Calculations on monoclinic Ga3BNAs3 [Cm, monoclinic] with MS0 (remark: doubtful: it includes the strain energy of another functional's geometry) yield a formation energy of -0.07 eV per atom.
With r2SCAN, we obtain for monoclinic ordered Cs0.25Rb0.25K0.5Cl [P2/m, monoclinic] a calculated smallest direct gap of 5.547 eV.
With LDA, we obtain for Pb2SSe [P3m1] (remark: doubtful: it includes the strain energy of another functional's geometry) a formation energy of -0.40 eV per atom.
With CHGNet 0.3.0 (machine-learned potential), we obtain for orthorhombic Cu2Y3GdO8 [Amm2, orthorhombic] (uniaxially strained by -1% along [010]) a volume of 12.7 Å³ per atom.
With PBEsol, we obtain for trigonal Cu2Co [P-3m1, trigonal] (under biaxial strain of +1.5% in the (0001) plane) a net magnetic moment of 0.50 μB per atom.
Calculations on C2N2S [Cmce] (on the lattice of C2N2Se) with mTASK yield a hole mass (harmonic mean over directions) of 2.516 m_e.
Calculations on cubic BiAg3O4 [P-43m, cubic] with r2SCAN+D3(BJ) (remark: doubtful: it includes the strain energy of another functional's geometry) yield a formation energy of -0.31 eV per atom.
Calculations on rhombohedral InSbF6 [R-3, rhombohedral] with PBEsol (remark: doubtful: two programs disagree under PBEsol) yield a mean electron effective mass of 0.86 electron masses.
With PBEsol, we obtain for rhombohedral LuOH [R-3m, rhombohedral] a formation energy of -2.30 eV per atom.
Calculations on cubic manganese aluminum [Pm-3m, cubic] (under biaxial strain of +1.6% in the (001) plane) with HSE06 (remark: doubtful) yield an energy relative to the unstrained cell of 1.057 meV/atom and a mean in-plane stress, positive in tension of 1.298 GPa.
With GFN1-xTB (tight binding), we obtain for hexagonal titanium dioxide [P63/mmc, hexagonal] a volume of 21.2 Å³ per atom. In the lab, TiO2 (P42/mnm) shows a volume of 10.38 Å³/atom (diffraction).
Calculations on cubic hafnium oxide [Pa-3, cubic] (at the lattice parameters of PtO2) with MVS yield a calculated band gap of 4.98 eV. Measurements on unstrained HfO2 (phase not stated) find a band gap of 5.6 eV.